At the DFT (PBEsol) level, Cd₂HgS₂Se (P3m1, no. 156) (remark: without LO-TO splitting) shows a highest-frequency Γ mode without LO–TO splitting of 281 cm^-1.
At the PET-MAD-S 1.6 (machine-learned potential) level, TiV₂NbSi₄ (Pmm2, no. 25) (remark: without LO-TO splitting) shows a highest-frequency Γ mode without LO–TO splitting of 436 cm^-1.
According to MACE-MPA-0 (machine-learned potential), half-Heusler ZrPdSn (+0.75% biaxial strain in the (111) plane) (remark: without LO-TO splitting) has a highest-frequency Γ mode without LO–TO splitting of 175 cm^-1.
According to optB86b-vdW, TiC (Fm-3m) (on the lattice of VC) (remark: without LO-TO splitting) has a highest-frequency Γ mode without LO–TO splitting of 652 cm^-1.
At the DFT (PBE) level, PbZnSSe (P3m1, no. 156) (remark: without LO-TO splitting) shows a highest-frequency Γ mode without LO–TO splitting of 312 cm^-1.
According to PBE+D3, HAsSe₃ (R3̄, no. 148) (remark: without LO-TO splitting) has a highest-frequency Γ mode without LO–TO splitting of 798 cm^-1.
According to DFT (PBEsol), InGaPAs (P3m1, no. 156) (at 4 GPa) (remark: without LO-TO splitting) has a highest-frequency Γ mode without LO–TO splitting of 337 cm^-1.
At the PET-MAD-S 1.6+D3(BJ) (machine-learned potential) level, Ga₅P₄As (R3m, no. 160) (remark: without LO-TO splitting) shows a highest-frequency Γ mode without LO–TO splitting of 386 cm^-1.
Experiment gives unstrained GaP (zinc blende, F-43m) a highest zone-centre phonon of 367 cm⁻¹ (Raman spectroscopy). At the GFN1-xTB (tight binding) level, gallium monophosphide (F4̄3m, no. 216) (on the lattice of GaAs) (remark: without LO-TO splitting) shows a highest-frequency Γ mode without LO–TO splitting of 266 cm^-1.
According to DFT (PBEsol), AlGa₂N₃ (Cmc2₁, no. 36) (+3.6% uniaxial strain along [010], other dimensions held) (remark: without LO-TO splitting) has a highest-frequency Γ mode without LO–TO splitting of 671 cm^-1.
According to DFT (PBEsol), a two-dimensional crystal of Ta₃NbS₈ (+2% biaxial strain in its plane) (remark: without LO-TO splitting) has a highest-frequency Γ mode without LO–TO splitting of 387 cm^-1.
According to DFT-LDA, PbSi₇ (Amm2, no. 38) (remark: without LO-TO splitting) has a highest-frequency Γ mode without LO–TO splitting of 496 cm^-1.
According to MACE-MPA-0 (machine-learned potential), HfGeO4 (Pmn21) (remark: without LO-TO splitting) has a highest-frequency Γ mode without LO–TO splitting of 760 cm^-1.
According to PBE+D3(BJ), 1T-TiSe2 (P-3m1) (-1.2% biaxial strain in the (0001) plane) (remark: without LO-TO splitting) has a highest-frequency Γ mode without LO–TO splitting of 320 cm^-1.
At the PET-OMat-S (machine-learned potential) level, CuHfTiAs₃ (Pmm2, no. 25) (remark: without LO-TO splitting) shows a highest-frequency Γ mode without LO–TO splitting of 249 cm^-1.
According to PBE+D3, KMgBi (P4/nmm, no. 129) (+2.25% shear strain between [100] and [001]) (remark: without LO-TO splitting) has a highest-frequency Γ mode without LO–TO splitting of 257 cm^-1.